Simulation summary

WMoSe2Te2 (space group P21/m), +0.75% uniaxial strain along [100]
functional: PBE+D3(BJ)
volume: 23 Å³ per atom

ordered Ga0.5Al0.5P (space group Cm)
functional: DFT (PBEsol)
volume: 20 Å³ per atom

Ni15Al4Ge (space group P4/mmm)
functional: DFT (PBEsol)
volume: 11 Å³ per atom

ordered SnS0.5Se0.5 (space group R-3m)
functional: PET-OMAD-S (machine-learned potential)
volume: 25 Å³ per atom

Mg3S2Se (space group P3m1)
functional: MACE-MPA-0 (machine-learned potential)
volume: 25 Å³ per atom

KLiO (space group I4/mmm)
functional: r²SCAN+D3(BJ)-ATM+SOC
volume: 19 Å³ per atom

ZrTaTi2Si4 (space group Cmmm)
functional: DFT (PBEsol)
volume: 15 Å³ per atom

Ca2BiNbO6 (space group P4/mmm)
functional: DFT (PBE)
volume: 15 Å³ per atom

NaGaSeTe (space group P-6m2)
functional: r²SCAN+D3(BJ)
volume: 31 Å³ per atom

Zr2TiWSi4 (space group Pmm2)
functional: r2SCAN meta-GGA
volume: 17 Å³ per atom

ScCu2AlO4 (space group C2/m), +1% biaxial strain in the (001) plane
functional: SevenNet-l3i5 (machine-learned potential)
volume: 12 Å³ per atom

Ti2NbVO8 (space group Pmmm), -1% biaxial strain in the (100) plane
functional: DFT (PBEsol)
volume: 10 Å³ per atom

Al6P5N (space group P31m), +1.2% biaxial strain in the (0001) plane
functional: PET-OMAD-S (machine-learned potential)
volume: 19 Å³ per atom

Na6ZnSn2 (space group C2/m), -1.6% biaxial strain in the (010) plane
functional: DFT (PBEsol)
volume: 27 Å³ per atom
experimental value: unstrained Na6ZnSn2 (C2/m): volume = 28.26 Å³/atom (293 K, diffraction)

Hf3NbO8 (space group P-4m2), -0.8% biaxial strain in the (110) plane
functional: DFT (PBE)
volume: 11 Å³ per atom

PtS2 (space group P-3m1), +1.6% biaxial strain in the (0001) plane
functional: PBE+D3(BJ)
volume: 17 Å³ per atom
experimental value: unstrained PtS2 (P-3m1): volume = 18.26 Å³/atom (diffraction)

BaAl2ZrO6 (space group P4/mmm)
functional: DFT (PBEsol)
volume: 10 Å³ per atom

MoSSe (space group P63mc)
functional: PBE+D3(BJ)
volume: 18 Å³ per atom

w-BAs, +1% biaxial strain in the (0001) plane
functional: CHGNet 0.3.0 (machine-learned potential)
volume: 14 Å³ per atom
experimental value: unstrained BAs (F-43m): volume = 13.63 Å³/atom (diffraction)

ordered Ge0.6Sn0.4Te (space group C2/m)
functional: DFT (PBEsol)
volume: 28 Å³ per atom

Ag9InSb2 (space group P-6m2)
functional: DFT (PBE)
volume: 20 Å³ per atom

rock-salt LaP (space group Fm-3m)
functional: r2SCAN meta-GGA
volume: 28 Å³ per atom
experimental value: volume = 27.18 Å³/atom (diffraction)

Ge2InSbTe5 (space group P3m1), +1% uniaxial strain along [11-20]
functional: rev-vdW-DF2
volume: 30 Å³ per atom

In2AsSb (space group C222)
functional: PET-OMat-S (machine-learned potential)
volume: 26 Å³ per atom